PBE+D3 run on pyrite-type nickel disulfide (remark: D3 may have made this false) finished: formation energy = -0.37 eV/atom [measured: formation enthalpy -131.4 kJ/mol (298 K)]
revTPSS run on Zr3Al (Pm-3m, #221) finished: formation energy = -0.31 eV/atom
vdW-DF2 run on LiCa3OsO6 (R-3c) finished: formation energy = -2.64 eV/atom
vdW-DF3-opt2 run on columbite nickel niobate finished: formation energy = -2.42 eV/atom
PET-OMATPES (a learned potential that was trained on r²SCAN), at its own relaxed structure and not DFT's run on alpha-pentatantalum trisilicide (I4/mcm, #140) finished: formation energy = -0.66 eV/atom [measured: formation enthalpy -335 kJ/mol (298 K)]
r²SCAN+D4 run on aluminium iodide (P21/c, #14) finished: formation energy = -0.75 eV/atom [measured: formation enthalpy -75.2 kcal/mol (298 K)]
PET-MAD (a learned potential that was trained on r²SCAN), at its own relaxed structure and not DFT's run on Pd2ZrSn (Fm-3m, #225) finished: formation energy = -0.75 eV/atom
HSEsol run on NaBa4Sb3O12 (Im-3m) finished: formation energy = -2.28 eV/atom
r²SCAN+D4 run on A15 Nb3Pb (Pm-3n) finished: formation energy = 0.02 eV/atom [measured: formation enthalpy -41.6 kJ/mol (high-temperature direct synthesis calorimetry)]
B3LYP run on BN (F-43m) finished: formation energy = -1.22 eV/atom [measured: formation enthalpy -266.8 kJ/mol, or -1.383 eV/atom (cubic (c-BN), 298 K, fluorine combustion calorimetry)]
B3LYP run on Heusler Pd2ZrIn finished: formation energy = -0.79 eV/atom
B3LYP run on chromous chloride (Pnnm, #58) finished: formation energy = -1.51 eV/atom [measured: formation enthalpy -395.4 kJ/mol (orthorhombic, 298 K)]